Calculations on rhombohedral La$_4$ON$_2$ (space group R$\bar{3}$m, #166) with vdW-DF3-opt2 yield an atomic volume of 20.7 A^3/atom. With r2SCAN+U, we obtain for rhombohedral Ni$_2$Pd$_3$O$_8$ (space group R$\bar{3}$m, #166) an atomic volume of 11.7 A^3/atom. With DFT (r2SCAN), we obtain for cubic La$_3$Pd$_3$Se$_4$ (space group I$\bar{4}$3d, #220) an atomic volume of 22.8 A^3/atom. In the lab, Mn5Si3 (P63/mcm) shows a volume of 12.44 Å³/atom (diffraction). With DFT (r2SCAN), we obtain for hexagonal Mn$_5$Si$_3$ an atomic volume of 12.7 A^3/atom. With hybrid DFT (HSE06), we obtain for tetragonal Sc$_2$Ni$_2$SnTe (space group P$\bar{4}$m2, #115) an atomic volume of 18.8 A^3/atom. With DFT (r2SCAN), we obtain for Ni5PdSb2 (space group I-4m2) an atomic volume of 13.3 A^3/atom. Calculations on tetragonal IrGaGe (space group P4mm, #99) with DFT (r2SCAN) yield an atomic volume of 16.2 A^3/atom. Calculations on SrHoNiH5 (space group Pbcm) with DFT (r2SCAN) yield an atomic volume of 11.0 A^3/atom. With r2SCAN+rVV10, we obtain for cubic La$_3$Au$_3$Sb$_4$ (space group I$\bar{4}$3d, #220) an atomic volume of 26.2 A^3/atom. Calculations on Ra3SnO (space group Pm-3m) with r2SCAN+rVV10 yield an atomic volume of 35.5 A^3/atom. With DFT (r2SCAN), we obtain for Mg3NbN3F (space group Pm-3m) an atomic volume of 10.2 A^3/atom. Calculations on tetragonal AgGaSnSiP$_4$ (space group I$\bar{4}$, #82) with DFT (r2SCAN) yield an atomic volume of 21.3 A^3/atom.